Simulation summary

| Compound | Symmetry | Case | Theory | Mean electron mass [m_e] | measured |
|---|---|---|---|---|---|
| hexagonal molybdenum diselenide | P-6m2 | at p = 2 GPa | LDA (VWN) | 0.55 | MoSe2 (1H monolayer, P63/mmc): electron mass = 0.8 m_e (monolayer, temperature dependence of Shubnikov-de Haas oscillation amplitude) |
| monoclinic zinc tantalate | C2 | (001)-plane biaxial strain: +2.4%, cell clamped out of plane | GGA-PBEsol | 1.12 | - |